At the GGA-PBEsol level, CaNbVO₆ in Cm, #8 shows a volume of 12.8 Å³/atom. At the r²SCAN level, BaIrIn₂ in Cmcm, #63 (+0.5% biaxial strain in the (001) plane) shows a volume of 26.4 Å³/atom. Experimentally, unstrained BaIrIn2 (Cmcm) has a volume of 25.71 Å³/atom (diffraction). At the GGA-PBEsol level, MnCu2Zn in P4/mmm (-1% biaxial strain in the (001) plane) shows a volume of 12.1 Å³/atom. At the GGA-PBEsol level, Pt3Cu4 in R3m (+2% biaxial strain in the (0001) plane) shows a volume of 13.5 Å³/atom. According to MACE-MPA-0 (machine-learned potential), RhCo3Ni2 in Amm2 has a volume of 11.6 Å³/atom. According to PET-OMat-S (machine-learned potential), Bi₂TeO₆ in Cmce, #64 (at 6 GPa) has a volume of 13.2 Å³/atom. At the r²SCAN level, Au₆InGe in I4/mmm, #139 shows a volume of 18.5 Å³/atom. According to PET-OMat-S (machine-learned potential), FeCo₂Ga₄ in I4/mmm, #139 has a volume of 13.4 Å³/atom. At the r2SCAN+rVV10 level, 1T-tantalum(IV) telluride in P3̄m1, #164 shows a volume of 27.5 Å³/atom. In experiments on TaTe2 (C2/m), the volume is 26.32 Å³/atom (diffraction). At the rigid-ion Morse (force field) level, NiGeO3 in R-3 shows a volume of 9.8 Å³/atom. At the HSE level, Ba₂TlNbO₆ in R3̄, #148 shows a volume of 14.8 Å³/atom. At the GGA-PBEsol level, ordered Zr₀.₇₅Ti₀.₂₅Se in Fdd2, #43 (-2.4% biaxial strain in the (100) plane) shows a volume of 18.2 Å³/atom. At the CHGNet 0.3.0 (machine-learned potential) level, Cu4ScInAl2S4Se4 in C2 shows a volume of 21.7 Å³/atom. According to GGA-PBEsol, ordered Sn₀.₅Ge₀.₅Pb₂ in Cm, #8 (-1% uniaxial strain along [010]) has a volume of 36.6 Å³/atom. According to GGA-PBEsol, Co₂IrNi₃Ga₂ in P4̄m2, #115 has a volume of 11.6 Å³/atom. At the SevenNet-l3i5 (machine-learned potential) level, AgAuGaBO₄ in I4̄, #82 shows a volume of 11.8 Å³/atom. At the r²SCAN level, V₂CrRuN₄ in P3m1, #156 (-2.4% uniaxial strain along [1-100]) shows a volume of 8.6 Å³/atom. According to rev-vdW-DF2, Sb₂STe₂ in P2/m, #10 has a volume of 30.0 Å³/atom. According to GGA-PBEsol, Zn2SiO4 in I-42d (at 5 GPa) has a volume of 11.0 Å³/atom. In the lab, Zn2SiO4 (R-3) at ambient pressure shows a volume of 12.52 Å³/atom (diffraction). At the SevenNet-0 (machine-learned potential) level, MgTe in F-43m shows a volume of 34.5 Å³/atom. In experiments on MgTe (P63mc), the volume is 32.42 Å³/atom (diffraction). According to rev-vdW-DF2, HfVSe₃Te in Pm, #6 (no spin) has a volume of 23.3 Å³/atom. At the PET-MAD-S 1.6+D3(BJ) (machine-learned potential) level, C₇H₄Br₂O in P2₁/m, #11 shows a volume of 12.7 Å³/atom. In the lab, it shows a volume of 12.96 Å³/atom (123 K, diffraction). According to GGA-PBEsol, RhIn in C2/m, #12 has a volume of 16.6 Å³/atom. Experiment gives RhIn (Pm-3m) a volume of 16.32 Å³/atom (diffraction). At the AM05 level, wurtzite ZnS in P63mc (+3% biaxial strain in the (11-20) plane) shows a volume of 20.1 Å³/atom. Experimentally, unstrained ZnS (P63mc) has a volume of 19.81 Å³/atom (diffraction).